Calculated properties

r2SCAN+rVV10 run on triclinic C14H10O2 (P-1) finished: atomic volume = 9 Å3/atom
r²SCAN run on Pt2Cu2Au3 (P-1) finished: atomic volume = 15 Å3/atom
r²SCAN run on hexagonal AlTi6Si (P-6m2) finished: atomic volume = 16 Å3/atom
r2SCAN+rVV10 run on C13H11Cl2N3O3 (P21) finished: atomic volume = 10 Å3/atom
r2SCAN+U run on monoclinic SnMn2F6 (C2/m) finished: atomic volume = 16 Å3/atom
r²SCAN run on tetragonal RuTa4 (I4/m) finished: atomic volume = 17 Å3/atom
r²SCAN run on Zr5Co4 (C2/m) finished: atomic volume = 17 Å3/atom
r2SCAN+rVV10 run on monoclinic Ra3NBr3 (C2/m) finished: atomic volume = 38 Å3/atom
r²SCAN run on tetragonal GaRuSc2 (P4/mmm) finished: atomic volume = 18 Å3/atom
r²SCAN run on A-site-ordered perovskite Ru4Cu3NdO12 finished: atomic volume = 10 Å3/atom [experiment: volume 10.36 Å³/atom (diffraction)]
r2SCAN+U+rVV10 run on monoclinic CrIn4Br7 (C2/m) finished: atomic volume = 30 Å3/atom
r²SCAN run on orthorhombic PtHfSi2 (Cmcm) finished: atomic volume = 16 Å3/atom
r²SCAN run on orthorhombic Pd2La3Si3 (Cmcm) finished: atomic volume = 23 Å3/atom
r2SCAN+rVV10 run on monoclinic KF·4H2O (P21/c) finished: atomic volume = 10 Å3/atom [experiment: volume 10.71 Å³/atom (diffraction)]
r²SCAN run on Sc2MoRh9 (P4/mmm) finished: atomic volume = 15 Å3/atom
r²SCAN run on tetragonal PdMnZr2 (P4/mmm) finished: atomic volume = 19 Å3/atom